Compound, Symmetry, System, Functional, Remark, Result, experimental value
CNbRu, P-62m, -, vdW-DF, -, theoretical band gap 0.0 eV, -
CdZnSn2O6, R3, -, DFT (PBEsol), -, electron effective mass 0.18 electron masses, -
Al2GeO7Si, Cm, -, r2SCAN meta-GGA, -, theoretical smallest direct gap 4.439 eV, -
ordered PbS0.75Se0.25, R-3m, -0.8% strain applied along the [0001] axis, DFT-LDA, -, volume 25 Å³ per atom, -
HfTiSi2O8, I-4m2, -, SevenNet-0+D3(BJ) (machine-learned potential), -, formation energy -3.1 eV per atom, -
SnGeSi2O8, P1, "+2.4% biaxial strain in the (001) plane, other dimensions held", PW91, -, electron effective mass 0.70 electron masses, -
CuK2Sb, Cmcm, -, PBE+U, -, hole mass (harmonic mean over directions) 1.392 m_e, -
Hf2N5Ti2Zr, R3m, biaxially strained by -1.5% in the (0001) plane, PET-OMat-S (machine-learned potential), -, "energy relative to the unstrained cell 6.983 meV/atom; mean in-plane stress, positive in tension -6.938 GPa", -
Cs2NbO6Ta, Pmm2, "under biaxial strain of -3.6% in the (001) plane, other dimensions fixed", DFT (PBE), -, "energy relative to the unstrained cell 38.16 meV/atom; mean in-plane stress, positive in tension -9.328 GPa", -
BGaNSb, Pmm2, fixed AlBNSb cell, r²SCAN+rVV10, -, density of states within about 0.2 eV of the Fermi level 0.328 states/eV per atom; mean Fermi velocity 6.700 10⁵ m/s, -
As2In4NP, P1, -, PBE+D3(BJ), doubtful: it includes the strain energy of another functional's geometry, energy relative to the Pm order with 62% unlike pairs 5.361 meV/atom, -
BaSi2, P6/mmm, -, RPBE, -, density of states within about 0.2 eV of the Fermi level 0.655 states/eV per atom, -
CdSnO2, P4mm, at 1.5 GPa, r²SCAN+rVV10, -, electron effective mass 0.33 electron masses, -
kesterite-type Cu2MgS4Sn, -, +1.5% strain applied along the [001] axis, DFT (PBEsol), -, mean transverse strain -0.611 %, -
Ba2CdMnO4, P4/mmm, -, MACE-MPA-0 (machine-learned potential), -, volume 19 Å³ per atom, -
WReS4, P-6m2, -, DFT (PBEsol), -, density of states within about 0.2 eV of the Fermi level 0.570 states/eV per atom, -
ordered W0.75Mo0.25Se2, Pmm2, +1.2% strain applied along the [010] axis, PBE+D3(BJ), -, volume 20 Å³ per atom, -
BaSrHf2O6, Imm2, -, vdW-DF-C09, -, theoretical smallest direct gap 3.860 eV, -
O7SiY2Zr, Cm, -, MACE-MPA-0 (machine-learned potential), -, volume 15 Å³ per atom, -
MgZn, Pm-3m, -, DFT-LDA, -, density of states within about 0.2 eV of the Fermi level 0.307 states/eV per atom; mean Fermi velocity 12.93 10⁵ m/s, -
Br3NbO, C2/m, -, rVV10, -, volume 25 Å³ per atom, -
WMoO6, Cmcm, -1.5% biaxial strain in the (001) plane, DFT-LDA, -, volume 13 Å³ per atom, -
BiLuSbY, R3m, -, PBEsol+SOC, -, density of states within about 0.2 eV of the Fermi level 0.172 states/eV per atom; mean Fermi velocity 6.941 10⁵ m/s, -
La2NiO4, Fmmm, +1.5% [110]/[001] shear strain, DFT (PBE), -, magnetic moment 0.0 μB per atom, -
C3Ta2V, Immm, -, MACE-MPA-0 (machine-learned potential), -, volume 11 Å³ per atom, -
face-centered cubic Pt, -, -, DFT-LDA, -, density of states within about 0.2 eV of the Fermi level 1.760 states/eV per atom; mean Fermi velocity 4.399 10⁵ m/s, -
AlMo4Se8, R3m, -, SCAN, -, largest spin moment on one atom 0.246 μB, -
CZr, P6_3/mmc, -, DFT (PBEsol), -, volume 15 Å³ per atom, "CZr (Fm-3m): volume 12.98 Å³/atom (298 K, diffraction)"
B2 AlRh, -, pressurized to 7.5 GPa, r2SCAN meta-GGA, -, "density of states within about 0.2 eV of the Fermi level 0.218 states/eV per atom; mean Fermi velocity 6.422 10⁵ m/s; Drude plasma energy (mean over directions) 5.038 eV; resistivity times mean free path, ρλ (mean over directions) 17.35 10⁻¹⁶ Ω m²", -
AgPS2, R-3, -, DFT (PBEsol), -, theoretical smallest direct gap 1.652 eV, -
wurtzite InN, P63mc, -3% biaxial strain in the (10-10) plane, r2SCAN meta-GGA, -, volume 15 Å³ per atom, unstrained InN (P63mc): volume 15.39 Å³/atom (diffraction)
Al3B5C, Amm2, -, rSCAN, doubtful: it includes the strain energy of another functional's geometry, formation energy 0.1 eV per atom, -